Computed values

KCd4La (F-43m) by PET-MAD-S 1.6 (machine-learned potential) -> minimum optical phonon frequency ω_min at the Γ point (imaginary modes negative) 65.97 cm^-1
Pb2InCsF6 (R3) by SevenNet-0 (machine-learned potential) -> minimum optical phonon frequency ω_min at the Γ point (imaginary modes negative) 36.99 cm^-1
ZnSiN2 (R3m), (0001)-plane biaxial strain: +1% by MACE-MPA-0 (machine-learned potential) -> minimum optical phonon frequency ω_min at the Γ point (imaginary modes negative) 154.2 cm^-1
GeSe2 (I-42d), +1.5% strain applied along the [001] axis by DFT (PBE) -> minimum optical phonon frequency ω_min at the Γ point (imaginary modes negative) 46.77 cm^-1
rhombohedral graphite (C) by DFT-LDA -> minimum optical phonon frequency ω_min at the Γ point (imaginary modes negative) 880.1 cm^-1
hexagonal close-packed La by DFT (PBE) -> minimum optical phonon frequency ω_min at the Γ point (imaginary modes negative) 34.42 cm^-1
FeCoNi2 (F-43m) by SevenNet-0 (machine-learned potential) -> minimum optical phonon frequency ω_min at the Γ point (imaginary modes negative) 170.9 cm^-1
BiSbTe3, 2D form, in-plane εxx = εyy = +0.5% by PET-MAD-S 1.6 (machine-learned potential) -> minimum optical phonon frequency ω_min at the Γ point (imaginary modes negative) 40.03 cm^-1
Sn3SrBa2O9 (Cmmm) by rigid-ion Morse (force field) -> minimum optical phonon frequency ω_min at the Γ point (imaginary modes negative) 87.26 cm^-1
SiGe (R-3m), +1% biaxial strain in the (10-10) plane by DFT (PBE) -> minimum optical phonon frequency ω_min at the Γ point (imaginary modes negative) 86.20 cm^-1
BiSn6As3 (R-3m) by PET-OMat-S (machine-learned potential) -> minimum optical phonon frequency ω_min at the Γ point (imaginary modes negative) 22.94 cm^-1
InAuBaAs2 (P3m1), -1.5% strain applied along the [0001] axis by MACE-MPA-0 (machine-learned potential) -> minimum optical phonon frequency ω_min at the Γ point (imaginary modes negative) 46.06 cm^-1
cubic TiPbO3, using the BaTiO3 cell parameters by DFT (PBEsol) -> minimum optical phonon frequency ω_min at the Γ point (imaginary modes negative) -207.9 cm^-1
Sr2N (R-3m), +2.4% strain applied along the [0001] axis by WC -> minimum optical phonon frequency ω_min at the Γ point (imaginary modes negative) 106.5 cm^-1
cubic perovskite KMgF3 (Pm-3m), +1% biaxial strain in the (110) plane, other dimensions held by SevenNet-l3i5+D3(BJ) (machine-learned potential) -> minimum optical phonon frequency ω_min at the Γ point (imaginary modes negative) 138.9 cm^-1
SrKCO3F (P-6m2) by DFT (PBEsol) -> minimum optical phonon frequency ω_min at the Γ point (imaginary modes negative) 60.15 cm^-1, ⟨ε∞⟩ 2.373, polarization-averaged long-wavelength refractive index 1.540, Δn (ne − no) -0.122; vs measured: size of the birefringence 0.1117 (at 532 nm, refractive indices measured at five wavelengths)
Sc2LiNaTe4 (P4/mmm) by DFT (r2SCAN) -> minimum optical phonon frequency ω_min at the Γ point (imaginary modes negative) 38.87 cm^-1
In2CuCo (P4/mmm) by SevenNet-l3i5 (machine-learned potential) (remark: not the ground state; doubtful: it relaxed to a cell whose proportions differ from the given one's by over 8%) -> minimum optical phonon frequency ω_min at the Γ point (imaginary modes negative) 84.35 cm^-1
WMoTe4, sheet, +2.4% biaxial strain in its plane by Stillinger-Weber (force field) -> minimum optical phonon frequency ω_min at the Γ point (imaginary modes negative) 87.12 cm^-1
AcCl3 (P63/m) by DFT (PBEsol) -> minimum optical phonon frequency ω_min at the Γ point (imaginary modes negative) 64.85 cm^-1, ⟨ε∞⟩ 3.528, polarization-averaged long-wavelength refractive index 1.878, Δn (ne − no) 0.075
ZB GaAs, -2.4% biaxial (001) strain at constant perpendicular cell length by DFT (PBE) -> minimum optical phonon frequency ω_min at the Γ point (imaginary modes negative) 267.5 cm^-1
wurtzite GaN (P63mc), -1% biaxial strain in the (0001) plane by Stillinger-Weber (force field) -> minimum optical phonon frequency ω_min at the Γ point (imaginary modes negative) 172.6 cm^-1
ordered HgS0.5Se0.5 (P3m1), (0001)-plane biaxial strain: -2.4% by DFT (PBEsol) -> minimum optical phonon frequency ω_min at the Γ point (imaginary modes negative) 19.36 cm^-1
ordered Al0.5Ga0.5P (P3m1) by r2SCAN+D3(BJ)-ATM -> minimum optical phonon frequency ω_min at the Γ point (imaginary modes negative) 95.63 cm^-1, ⟨ε∞⟩ 8.293, polarization-averaged long-wavelength refractive index 2.880